CaAg2SnS4 (I-42m) by MACE-MPA-0+D3(BJ) (machine-learned potential) (remark: doubtful: it relaxed to a cell whose proportions differ from the given one's by over 8%; without LO-TO splitting) → highest phonon wavenumber at q = 0 (without LO–TO splitting) 340 cm-1
TiZr$_{2}$HfN$_{4}$ (P3m1), (11$\bar{2}$0) surface, slab thickness = 4.6 Å by r2SCAN meta-GGA → density of states N(E) averaged over approximately E$_{F}$ ± 0.2 eV 0.609 states/eV per atom
CmCl$_{3}$ (P6$_{3}$/m), (0001) surface, slab thickness = 6.2 Å by optPBE-vdW → theoretical E$_{g}$ 2.08 eV
CsRbCd2P2 (P-3m1), (11-20) surface, 8.8 Å film by HSE06 hybrid DFT → avg. NN distance r$_{NN}$ 2.795 Å, distance between the top and bottom atomic planes of the slab 7.945 Å, minimum nearest-neighbour distance 2.391 Å
Au$_{4}$Pd$_{2}$Ca (I4/mmm), palladium-site zinc, 1-in-8 replacement by PET-OMat-S (machine-learned potential) → substitution energy E$_{sub}$ -0.46 eV
Ti$_{2}$HfGeO$_{8}$ (Immm), (001) surface, slab thickness = 9.8 Å by r²SCAN+D3(BJ)-ATM → E$_{surf}$ 1.08 J/m^2
Ag$_{3}$PS$_{4}$ (Pmn2$_{1}$), phosphorus-site vanadium, 1-in-4 replacement by r2SCAN meta-GGA → theoretical largest gap near E$_{F}$ 1.084 eV, theoretical energy gap between occupied and unoccupied states 1.084 eV [experiment: undoped Ag3PS4 (Pmn21): band gap 2.43 eV (powder, diffuse reflectance)]
Ga$_{2}$Rh$_{4}$La$_{3}$ (C2/m), neutral lanthanum self-interstitial, 27 atoms per supercell by MS-B86bl → density of states N(E) averaged over approximately E$_{F}$ ± 0.4 eV 0.618 states/eV per atom
Pt$_{4}$HfS$_{4}$Se$_{6}$ (Cm) by r²SCAN+D3(BJ) → lattice constant a 30.94 Å, unit-cell parameter b 3.647 Å, length of lattice vector c 5.731 Å
InSbSe$_{3}$, freestanding sheet by mTASK (remark: doubtful) → ionization potential 5.38 eV
shcherbinaite (V$_{2}$O$_{5}$), vanadium-site iridium, 1-in-8 replacement by DFT (PBEsol) → net magnetic moment of the simulation cell (spin only) 2 μB, maximum local spin moment 0.703 μB
Al$_{5}$ZnSc$_{6}$ (Cmmm), (010) surface, slab thickness = 14.2 Å by HSE06 hybrid DFT → WF 3.73 eV